[B3LYP] RbCu2VS4 (Ama2, orthorhombic), r²SCAN-relaxed geometry: theoretical minimum direct band gap = 2.60 eV [experimental value: band gap 1.45 eV (optical measurement)]
[B3LYP] KB3O5 (P2_1/c, monoclinic): theoretical minimum direct band gap = 7.10 eV
[AM05] perovskite PrScO3 (remark: 4f levels left out): theoretical minimum direct band gap = 4.33 eV [experimental value: band gap 4.74 eV]
[HSE06 with spin-orbit coupling] scheelite SrWO4, r²SCAN-relaxed geometry: theoretical minimum direct band gap = 6.03 eV
[PBE0] γ-CuBr, r²SCAN-relaxed geometry: theoretical minimum direct band gap = 2.88 eV [experimental value: band gap 2.91 eV (γ, 298 K, direct)]
[CAM-B3LYP] KSb (P21/c), on the r2SCAN+rVV10 structure: theoretical minimum direct band gap = 3.66 eV [experimental value: band gap 0.9 eV]
[LAK] tetragonal CsAuI3 perovskite, based on the r²SCAN-rVV10 crystal structure: theoretical minimum direct band gap = 0.64 eV [experimental value: band gap 1.06 eV (powder, optical absorption edge)]
[PBEsol] Mg3Al2Si3O12 (Ia-3d): theoretical minimum direct band gap = 5.08 eV [experimental value: band gap 8.7 eV (pyrope, 300 K, normal-incidence specular reflectance)]
[HSE06] Ba(N3)2 (P2_1/m, monoclinic): theoretical minimum direct band gap = 5.12 eV
[LDA] BaEr2ZnO5 (Pnma, orthorhombic) (remark: 4f levels left out): theoretical minimum direct band gap = 3.11 eV
[G₀W₀@r2SCAN] NaIn(TeO3)2 (Pbca), on the r2SCAN structure: theoretical minimum direct band gap = 5.12 eV
[G₀W₀@r2SCAN, plus r2SCAN's shift by spin-orbit coupling] KH3Se2O6 (Pbcn, orthorhombic), based on the r²SCAN-rVV10 crystal structure: theoretical minimum direct band gap = 7.62 eV [experimental value: optical gap 4.88 eV (single crystal, 293 K, optical absorption edge)]
[r2SCAN] BaAg2SnS4 (I222): theoretical minimum direct band gap = 1.29 eV
[r2SCAN0] LiMgPO4 (Pnma): theoretical minimum direct band gap = 8.98 eV
[HSE06 with spin-orbit coupling] K2ZnSn2Se6 (P4/ncc, tetragonal), based on the r²SCAN-rVV10 crystal structure: theoretical minimum direct band gap = 2.42 eV
[G₀W₀@HSE06] K3B6O10Cl (R3m, rhombohedral), r²SCAN-relaxed geometry: theoretical minimum direct band gap = 9.23 eV